crystal & symmetry & system & expt. & functional & remark & result \\
\hline
LiKH2O2 & Pm & - & - & DFT-PBEsol & - & volume per atom 12.5 Å^3/atom \\
tetragonal NiCu$_2$ & I4/mmm & - & - & rev-vdW-DF2 & without LO-TO splitting & maximum zone-center phonon frequency (no LO-TO splitting) 253 cm^-1 \\
rhombohedral YSc$_2$Al$_2$N$_5$ & R3m & - & - & DFT (r2SCAN) & - & volume per atom 10.8 Å^3/atom \\
hexagonal Ta$_2$Nb$_3$N$_5$ & P-6m2 & (0001)-plane biaxial strain: -0.75% & - & PET-OMat-S (machine-learned potential) & - & volume per atom 10.9 Å^3/atom \\
tetragonal Pb$_2$CdSn$_2$Te$_5$ & P4mm & - & - & PET-MAD-S 1.6 (machine-learned potential) & without LO-TO splitting & maximum zone-center phonon frequency (no LO-TO splitting) 134 cm^-1 \\
In6AlAs7 & R3m & - & - & PET-MAD-S 1.6+D3(BJ) (machine-learned potential) & - & heat of formation -0.39 eV per atom \\
cubic LiNiGa$_2$ & Fm-3m & - & - & MACE-MPA-0 (machine-learned potential) & - & heat of formation -0.38 eV per atom \\
R-phase BFO & - & +1.5% biaxial strain parallel to (0001), zero out-of-plane strain & - & DFT-PBEsol & - & calculated energy gap 0.89 eV \\
rhombohedral TiCrC$_2$ & R-3m & (11-20)-plane biaxial strain: -1.5% & - & DFT-PBEsol & - & volume per atom 8.8 Å^3/atom \\
Mg4SeTe3 & P3m1 & - & - & revPBE & - & calculated energy gap 2.10 eV \\
tetragonal BaRhAgAs$_2$ & I-4m2 & - & - & DFT-PBE & doubtful & cell parameter along the c axis 11.70 Å \\
GeZrO4 & P-4m2 & - & GeZrO4 (I41/a): volume 10.41 Å³/atom (diffraction) & MACE-MPA-0 (machine-learned potential) & - & volume per atom 11.0 Å^3/atom \\